Computed values

* ZrS2 (P21/c), biaxially strained by +1.6% in the (010) plane, cell otherwise fixed: GFN1-xTB (tight binding) calculated smallest direct gap 0.767 eV
* CrBr3, sheet: GGA-PBE ionization potential 6.3 eV
* ordered Cd0.5Zn0.5SnO3 (R3), 54% unlike-species pairs, R3 ordering: r²SCAN+rVV10 formation energy -1.7 eV/atom
* ordered Ge0.625Si0.375 (P3m1), uniaxially strained by +1.2% along [1-100]: GFN1-xTB (tight binding) (remark: without LO-TO splitting) highest zone-center phonon 425 cm-1
* CuAlGeSe4 (I-4), +2% biaxial strain in the (100) plane, other dimensions held: vdW-DF-C09 hole mass (harmonic mean over directions) 0.294 m_e
* GaBNP (P-6m2), on the lattice of AlBNP: LDA lowest optical phonon at the zone centre (negative if imaginary) 41.08 cm⁻¹
* MgAl3 (Cmmm), +1.5% biaxial strain parallel to (001): GGA-PBE calculated band gap 0.0 eV
* spinel CuCo2O4, biaxially strained by +1.6% in the (001) plane, cell otherwise fixed: GGA-PBE magnetic moment 0.1 μB/atom
* NaGeI3 (P21/m): GGA-PBEsol (remark: doubtful: it relaxed to a cell whose proportions differ from the given one's by over 8%) volume 36 Å³/atom
* Sc2InBN4 (R-3m): r²SCAN electron effective mass 0.61 m_e
* Ga6AlP3As4 (R3m): SevenNet-l3i5 (machine-learned potential) elastic constant C44 29.05 GPa
* GaN, uniaxially strained by +1% along [0001]: GGA-PBE volume 12 Å³/atom [experiment: unstrained GaN (P63mc): volume = 11.52 Å³/atom (diffraction)]
* Mg4CoCu (P6222): GGA-PBE volume 18 Å³/atom
* Hf3SiO8 (Immm), +1.6% uniaxial strain along [010]: SevenNet-0 (machine-learned potential) volume 12 Å³/atom
* YSc3InN5 (Imm2): WC (remark: doubtful: it includes the strain energy of another functional's geometry) formation energy -1.5 eV/atom
* ordered Ge0.1Si0.9 (R3m), -1.5% biaxial strain parallel to (0001): GFN1-xTB (tight binding) electron effective mass 0.35 m_e
* rocksalt HfC: PET-OMat-S (machine-learned potential) bulk modulus 233 GPa [experiment: bulk modulus = 242 GPa (B1 NaCl, 298 K)]
* BaScGeH (P-6m2): HSE (remark: doubtful: the gap is so narrow that the bands may be crossed or inverted) calculated band gap 0.1 eV
* ordered AlSe0.75S0.25 (P3m1): SevenNet-l3i5+D3(BJ) (machine-learned potential) shear modulus (Hill average) 14.15 GPa, Young's modulus (Hill average) 36.87 GPa, elastic constant C11 90.83 GPa, elastic constant C12 33.32 GPa, elastic constant C13 10.64 GPa, elastic constant C33 33.26 GPa
* bulk Janus 3R-MoSSe, pressure: 1 GPa: GFN1-xTB (tight binding) (remark: doubtful: it relaxed to a cell whose proportions differ from the given one's by over 8%) calculated smallest direct gap 1.367 eV
* Ag3AsO3 (R3c), -2% biaxial strain parallel to (0001): AM05 electron effective mass 1.00 m_e
* Mn2PBr (Cm): GGA-PBE mean distance from the Br site to its 3 nearest neighbours 2.645 Å
* Ca2FeNbO6 (Pmm2): PET-OMat-S (machine-learned potential) volume 13 Å³/atom
* ordered Hf0.5Zr0.5MoSi (Pmc21), +1.6% biaxial strain parallel to (001): PET-OMat-S (machine-learned potential) energy relative to the unstrained cell 8.204 meV/atom, mean in-plane stress, positive in tension 4.680 GPa
* CaZnZr2O6 (P4/mmm): MACE-MPA-0 (machine-learned potential) volume 14 Å³/atom
* CdSnO2 (P4/mmm): GGA-PBEsol volume 14 Å³/atom
* NbWS2Se2, 2D form, in-plane εxx = εyy = -0.75%: GGA-PBE (remark: doubtful) work function 5.3 eV
* ordered Ta0.2Nb0.8N (R-3m): PET-OMat-S (machine-learned potential) lowest optical phonon at the zone centre (negative if imaginary) 72.07 cm⁻¹
* Ti3VO6 (Pm), uniaxially strained by +2% along [010], zero transverse strain: PET-OMat-S (machine-learned potential) (remark: doubtful: it relaxed to a cell whose proportions differ from the given one's by over 8%) energy relative to the unstrained cell 3.294 meV/atom, uniaxial stress, positive in tension 4.612 GPa
* In3PAs2 (C2), 56% unlike-species pairs, C2 ordering: LDA energy relative to the C2 order with 50% unlike pairs 0.958 meV/atom
* Nb3Sb (Pm-3n): GGA-PBE volume 18 Å³/atom [experiment: volume = 18.19 Å³/atom (diffraction)]
* Cd2HgS2Se (P3m1): HSE calculated band gap 0.9 eV